According to vdW-DF2, CdY2ScN in P4/mmm has a density of states within about 0.2 eV of the Fermi level of 0.753 states/eV per atom. At the r2SCAN level, orthorhombic Y4HfZrP6 in Cmmm shows a mean distance from Hf to its 6 nearest neighbours of 2.725 Å. According to r2SCAN, Li4Br2IClF4 in Amm2 has a lowest optical phonon at the zone centre (negative if imaginary) of -213.5 cm⁻¹. At the r2SCAN level, tetragonal Cu2InGaS4 in I-42m shows a volume of 20 Å³ per atom. According to HSE06+D3(BJ), orthorhombic GaB3N2Sb2 in Imm2 has a calculated band gap of 0.0 eV. According to LDA, orthorhombic Zn2ZrO4 in Imma has a volume of 11 Å³ per atom. As measured, Mo3Si (Pm-3n) has a volume of 14.61 Å³/atom (diffraction). According to PBEsol, A15 Mo3Si has a volume of 14 Å³ per atom. At the PBEsol level, rhombohedral Bi2CrAlO6 in R3 shows an elastic constant C44 of 78.00 GPa, a largest spin moment on one atom of 2.444 μB, a Poisson's ratio (Hill average) of 0.276, a longitudinal speed of sound in a polycrystal of 5.287 km/s, a transverse speed of sound in a polycrystal of 2.939 km/s and an elastic Debye temperature of 433.9 K. According to PET-OMAD-S (machine-learned potential), orthorhombic MoPt in Pmma (applied [010]–[001] shear of +3.6%) (remark: without LO-TO splitting) has a top optical phonon of 223 cm⁻¹. At the optB88-vdW level, trigonal Hf5ZrO3 in P31m shows a density of states within about 0.2 eV of the Fermi level of 0.252 states/eV per atom. In experiments on unstrained InVO4 (Cmcm), the volume is 13.53 Å³/atom (diffraction). At the PET-OMat-S+D3(BJ) (machine-learned potential) level, orthorhombic InVO4 (-0.8% uniaxial deformation along [100]) shows a volume of 14 Å³ per atom. According to r2SCAN, HfZr2Ti3N6 in C2/m has a calculated band gap of 0.0 eV. According to HISS, rhombohedral Sn5SSe3Te in R3m (-1.5% uniaxial deformation along [0001]) has a calculated band gap of 0.0 eV. According to PBEsol, cubic ordered Zr0.75Ti0.25O2 in P-43m (biaxial ε∥ = +1.6%, (001) plane) has a static permittivity of 32. At the rev-vdW-DF2 level, orthorhombic HgSnSe in Cmme (biaxial ε∥ = +2%, (001) plane) shows a volume of 28 Å³ per atom. At the r2SCAN level, orthorhombic LaLuAg2O2 in Imma shows a volume of 19 Å³ per atom.